Calculated properties

With optB88-vdW, we obtain for trigonal ZrTeSe in P3m1 a cell volume per atom of 28.9 Å3/atom.

Calculations on tetragonal WMoO6 in P4/mmm with PET-OMat-S (machine-learned potential) yield a cell volume per atom of 14.1 Å3/atom.

With MACE-MPA-0 (machine-learned potential), we obtain for hexagonal BP in P63mc (at 10 GPa) a cell volume per atom of 11.1 Å3/atom. When BP (F-43m) at ambient pressure is measured, the volume is 11.77 Å³/atom (diffraction).

With GGA-PBE, we obtain for hexagonal Na2AuNbO4 in P-6m2 a cell volume per atom of 15.5 Å3/atom.

Calculations on Ta3NbC4 in Cmmm (-3% uniaxial strain along [001]) with GGA-PBE yield a cell volume per atom of 11.1 Å3/atom.

Calculations on cubic Al3BN4 in P-43m (+1.2% biaxial strain in the (001) plane) with r²SCAN yield a cell volume per atom of 9.4 Å3/atom.

Calculations on tetragonal BaNiHfO4 in I4mm with GGA-PBEsol yield a cell volume per atom of 12.9 Å3/atom.

With PBE+U, we obtain for trigonal Ba3MnTa2O9 in P-3m1 a cell volume per atom of 14.4 Å3/atom.

Calculations on orthorhombic PbGeSiN4 in I212121 with PET-OMAD-S (machine-learned potential) yield a cell volume per atom of 12.4 Å3/atom.

With PBE+D3(BJ), we obtain for trigonal In3GaTe4 in P3m1 (+1% biaxial strain in the (0001) plane) a cell volume per atom of 34.4 Å3/atom.

With GGA-PBEsol, we obtain for hexagonal WCr2N3 in P-6m2 a cell volume per atom of 8.7 Å3/atom.

Calculations on hexagonal WMo2C3 in P-6m2 (at 3 GPa) with r²SCAN yield a cell volume per atom of 10.3 Å3/atom.